With hybrid DFT (HSE06), we obtain for RhPdCuAl [F-43m] (at 6 GPa) a volume per atom of 12.8 Å^3/atom.
Calculations on CsInCdBr6 [P312] with DFT (PBEsol) yield a static dielectric constant ε0 of 7.3.
Calculations on RbIrS2 [R-3m] with hybrid DFT (HSE06) yield a volume per atom of 20.9 Å^3/atom.
With DFT (r2SCAN), we obtain for V6Mo3ZnW2 [Immm] a density of states within about 0.4 eV of the Fermi energy of 0.771 states/eV per atom.
Experimentally, unstrained TaB (Cmcm) has a band gap of 0 eV (a metal, no gap). With HSEsol, we obtain for tantalum monoboride (TaB) [Cmcm] (+0.8% biaxial strain in the (001) plane) a theoretical energy gap of 0.00 eV.
With DFT (PBEsol), we obtain for Li4Se3S [P3m1] an E_f of -0.90 eV per atom.
Calculations on SnGe3Si6 [Imm2] with DFT-LDA (remark: without LO-TO splitting) yield a top zone-centre optical mode of 483 cm⁻¹.
With DFT (PBEsol), we obtain for MoRu3Al2 [P4/mmm] a density of states within about 0.2 eV of the Fermi energy of 0.653 states/eV per atom, a Hill shear modulus of 109.8 GPa, an E_VRH of 286.4 GPa, an elastic modulus C11 of 344.1 GPa, an elastic modulus C12 of 168.5 GPa and an elastic modulus C13 of 203.4 GPa.
Calculations on CuSc2O [R3m] (+3% biaxial strain in the (0001) plane, other dimensions held) with DFT (PBEsol) yield a lowest zone-centre optic mode frequency (negative when imaginary) of 131.8 cm⁻¹.
Calculations on Sc5Nb2O12 [C2/m] (on the lattice of La5Nb2O12) with DFT (r2SCAN) (remark: without LO-TO splitting) yield a top zone-centre optical mode of 701 cm⁻¹.
Calculations on Hf8CoRhZn2 [I4/mmm] with DFT (r2SCAN) yield a magnetic moment of 0.08 μ_B/atom.
In experiments on unstrained BaZnGe (P63/mmc), a = 4.457, c = 9.655 Å (diffraction). With DFT (r2SCAN), we obtain for BaZnGe [P6_3/mmc] (+0.8% biaxial strain in the (0001) plane) a cell length a of 4.459 angstrom, a unit cell dimension c of 9.724 angstrom, a crystal density of 5.461 g/cm3, a mean distance to the closest neighbouring atom of 2.897 angstrom, a minimum distance from Zn to its nearest neighbors of 2.575 angstrom and a longest Zn–X distance (X = first-shell neighbor) of 2.575 angstrom.
With hybrid DFT (HSE06), we obtain for AlGa2NAs2 [Imm2] an average electron effective mass of 0.07 m_e.
With WC, we obtain for CaZnO2 [P4/mmm] a theoretical energy gap of 0.00 eV.
As measured, SiP (Cmc21) at ambient pressure has a volume of 20.64 Å³/atom (293 K, diffraction). Calculations on silicon phosphide (SiP) [R3m] (at 1 GPa) with PET-MAD-S 1.6+D3(BJ) (machine-learned potential) yield a volume per atom of 19.6 Å^3/atom.
Calculations on NbTiGeSi3 [C2] with PET-OMat-S (machine-learned potential) yield a Hill shear modulus of 106.3 GPa, an E_VRH of 256.9 GPa, a Voigt-Reuss-Hill Poisson ratio ν_VRH of 0.208, a longitudinal acoustic velocity (polycrystalline average) of 7.236 km/s, a vt (polycrystal) of 4.393 km/s and a Debye temperature from elastic constants of 586.5 K.